Within GGA-PBE, Mn<sub>3</sub>SnN (R-3m, no. 166) (+1.6% biaxial strain in the (0001) plane) is found to have a lattice constant a of 5.645 Å, a lattice constant c of 7.013 Å, a density of 7.659 g/cm³, a mean distance to the nearest neighbour of 2.169 Å, a shortest distance from N to its first shell of neighbours of 2.005 Å and a longest distance from N to its first shell of neighbours of 2.005 Å. SnGeSi<sub>2</sub>O<sub>8</sub> (C2, no. 5) (+2.4% biaxial strain in the (100) plane) was studied in GGA-PBE, where its longest distance from Si to its first shell of neighbours equals 1.642 Å and its strain normal to the (100) plane equals -1.005 %. Within LAK, ScSi<sub>2</sub>NbO<sub>8</sub> (I-4m2, no. 119) is found to have a volume of 10.6 Å³/atom. Within AM05, TaWC2 (C2/m) is found to have a density of states within about 0.2 eV of the Fermi level of 0.342 states/eV per atom. A sheet of Sb2S3 (+1.5% biaxial strain in its plane) was studied in HSE06@PBE, where its calculated smallest direct gap equals 1.860 eV. In<sub>3</sub>AlGa<sub>2</sub>P<sub>6</sub> (P31m, no. 157) (+2% biaxial strain in the (0001) plane, other dimensions held) was studied in GGA-PBEsol, where its mean electron mass equals 0.12 m_e. Within GGA-PBEsol, InAlO<sub>3</sub> (R32, no. 155) is found to have a mean electron mass of 0.26 m_e. Within HSE, a two-dimensional (2D) nanosheet of CoBr<sub>2</sub> (remark: not the ground state) is found to have a largest spin moment on one atom of 2.604 μB. B2 RbI (on the lattice of KI) was studied in HSE06@PBE, where its calculated band gap equals 4.54 eV. In the lab, unstrained RbI (rocksalt, Fm-3m) shows a band gap of 6.0 eV (80 K, direct, Γ15(3/2)-Γ1 interband threshold, optical absorption). Within PET-MAD-S 1.6 (machine-learned potential), CoNiGeSi (P2<sub>1</sub>, no. 4) (-2% biaxial strain in the (001) plane) is found to have a volume of 11.4 Å³/atom. Within PET-MAD-S 1.6 (machine-learned potential), ZrTi<sub>2</sub>VSi<sub>4</sub> (Pmm2, no. 25) (remark: without LO-TO splitting) is found to have a top optical phonon of 413 cm-1. Within GGA-PBEsol, BaSrHf₂O₆ (#123) (ε_biax = +3% in the (110) plane, all other strains zero) (remark: doubtful) is found to have a hole mass (harmonic mean over directions) of 1.248 m_e. Within Stillinger-Weber (force field), hexagonal CdS (+2% biaxial strain in the (0001) plane) is found to have a volume of 25.6 Å³/atom. Measurements on unstrained CdS (P63mc) find a volume of 25.12 Å³/atom (diffraction). A two-dimensional (2D) nanosheet of WCrO<sub>6</sub> (+3% biaxial strain in its plane) was studied in GGA-PBE, where its energy relative to the unstrained cell equals 7.880 meV/atom and its mean in-plane stress, positive in tension equals 2.546 N/m. NbSSe (P-3m1, no. 164) (P-3m1 order with 15% unlike pairs) was studied in PBE+D3(BJ), where its energy relative to the P-6m2 order with 30% unlike pairs equals 1.383 meV/atom. Within GGA-PBE, rock-salt LaS (Fm-3m) is found to have an elastic constant C44 of 23.54 GPa, a Poisson's ratio (Hill average) of 0.285, a longitudinal speed of sound in a polycrystal of 4.915 km/s, a transverse speed of sound in a polycrystal of 2.693 km/s and an elastic Debye temperature of 304.1 K. As measured, it has a Debye temperature of 276 K (NaCl type, calorimetric, from specific heat at helium temperatures). TiMoSi2 (Pmc21) (+2.25% biaxial strain in the (100) plane, other dimensions held) was studied in GGA-PBE, where its density of states within about 0.2 eV of the Fermi level equals 0.832 states/eV per atom, its energy relative to the unstrained cell equals 16.77 meV/atom and its mean in-plane stress, positive in tension equals 8.149 GPa. TiTaRu<sub>4</sub> (F-43m, no. 216) was studied in rSCAN, where its density of states within about 0.2 eV of the Fermi level equals 1.230 states/eV per atom. PbSnO<sub>3</sub> (Amm2, no. 38) (+2.25% biaxial strain in the (010) plane, other dimensions held) was studied in PET-MAD-S 1.6 (machine-learned potential) (remark: without LO-TO splitting), where its top optical phonon equals 596 cm-1. In<sub>4</sub>NPSb<sub>2</sub> (R3m, no. 160) was studied in GGA-PBE, where its volume equals 28.9 Å³/atom. Cd2MnTe3 (Cm) was studied in GGA-PBEsol, where its shortest distance from Cd to its first shell of neighbours equals 2.783 Å and its longest distance from Cd to its first shell of neighbours equals 2.806 Å. cubic Nb<sub>3</sub>Sn was studied in GGA-PBEsol (remark: doubtful: the average over energy may be far from the value at the Fermi level itself, and can even change the other way), where its density of states within about 0.2 eV of the Fermi level equals 1.447 states/eV per atom. ZnO (F-43m, no. 216) was studied in SCAN, where its volume equals 11.8 Å³/atom. Experimentally, ZnO (P63mc) has a volume of 11.90 Å³/atom (298 K, diffraction). Within LDA, ReSSe (P-6m2, no. 187) (remark: doubtful: it includes the strain energy of another functional's geometry) is found to have an energy of formation of -0.29 eV/atom. SnS<sub>2</sub> (Fd-3m, no. 227) (-0.5% biaxial strain in the (001) plane) was studied in GGA-PBE, where its density equals 4.159 g/cm³, its mean distance to the nearest neighbour equals 2.598 Å, its shortest distance from S to its first shell of neighbours equals 2.598 Å, its longest distance from S to its first shell of neighbours equals 2.607 Å and its strain normal to the (001) plane equals 0.440 %. As measured, unstrained SnS2 (hexagonal, P-3m1) has a density of 4.5 g/cm³. Within GGA-PBEsol, Ni<sub>3</sub>Sn<sub>2</sub>Bi<sub>2</sub> (Cm, no. 8) (-3% biaxial strain in the (010) plane) is found to have a volume of 18.4 Å³/atom. Within GGA-PBE, CdCo<sub>3</sub>O<sub>4</sub> (P3m1, no. 156) is found to have a volume of 12.9 Å³/atom. Within GGA-PBEsol, MnCoS (P-43m, no. 215) is found to have an energy of formation of 0.06 eV/atom. KMoAl2F6 (Fm-3m) (on the lattice of KMoTl2F6) was studied in GGA-PBE (remark: doubtful: the gap is so narrow that the bands may be crossed or inverted), where its calculated band gap equals 0.04 eV. Within MACE-MPA-0 (machine-learned potential), RuAl<sub>2</sub> (I4/mmm, no. 139) (-0.5% uniaxial strain along [100]) is found to have a lowest optical phonon at the zone centre (negative if imaginary) of 229.4 cm⁻¹. Within r²SCAN, Sr₂CdWO₆ (Imm2, no. 44) is found to have an energy relative to the I4/m structure of 51.97 meV/atom. cubic PbTiO<sub>3</sub> was studied in GGA-PBE, where its shear modulus (Hill average) equals 91.00 GPa, its Young's modulus (Hill average) equals 232.3 GPa, its elastic constant C11 equals 282.2 GPa, its elastic constant C12 equals 118.7 GPa and its elastic constant C44 equals 97.70 GPa. As measured, it has a C11 of 234 GPa (cubic paraelectric, 783 K) and a C44 of 62 GPa (cubic paraelectric, 783 K). As measured, PbTiO3 (P4mm) has a Young's modulus of 81 GPa (298 K).